Simulation summary

| crystal | symmetry | measured | functional | result |
|---|---|---|---|---|
| rock-salt LiBr | Fm-3m | a = 5.49 Å (NaCl structure, x-ray diffraction) | revPBE | cell parameter a 5.611 Å |
| D024 ZrPd3 | P63/mmc | a = 5.612, c = 9.235 Å (diffraction) | PBE0 | cell parameter a 5.635 Å; c-axis lattice parameter 9.264 Å |
| CdCr2S4 thiospinel | - | a = 10.19 Å (spinel) | vdW-DF2 | cell parameter a 10.569 Å |
| BiCuOSe | P4/nmm, No. 129 | a = 3.929, c = 8.929 Å (powder XRD) | BLYP | cell parameter a 4.023 Å; c-axis lattice parameter 9.449 Å |
| klockmannite CuSe | - | a = 3.94, c = 17.25 Å (klockmannite, approximately B18 type, subcell; superstructure a'=12a) | DFT (PBEsol) | cell parameter a 3.960 Å; c-axis lattice parameter 17.179 Å |
| BaCuSF | P4/nmm, No. 129 | a = 4.123, c = 9.033 Å | r2SCAN meta-GGA | cell parameter a 4.092 Å; c-axis lattice parameter 9.071 Å |
| FeAl2O4 spinel | - | a = 8.158 Å (cubic normal spinel, 300 K, powder X-ray diffraction) | BLYP | cell parameter a 8.272 Å |
| alpha-MnS | - | a = 5.224 Å (NaCl type) | PBE0 | cell parameter a 5.206 Å |
| α-Ti3AlC2 | - | a = 3.07, c = 18.58 Å (polycrystal) | PBE+D3 | cell parameter a 3.045 Å; c-axis lattice parameter 18.423 Å |
| Pb2MnO4 | P-421c, No. 114 | a = 12.773, c = 5.142 Å (diffraction) | r2SCAN0 | cell parameter a 12.835 Å; c-axis lattice parameter 5.079 Å |
| CaFeSi2O6 hedenbergite | - | a = 9.851, b = 9.021, c = 5.252 Å (powder XRD, on the paper's own axes) | B3LYP | cell parameter a 9.965 Å; b 9.134 Å; c-axis lattice parameter 5.328 Å; lattice angle β 105.64 degrees |
| K2AgVS4 | Fddd, No. 70 | a = 5.807, b = 12.939, c = 22.296 Å (diffraction, on the paper's own axes) | BEEF-vdW | cell parameter a 5.897 Å; b 13.270 Å; c-axis lattice parameter 22.790 Å |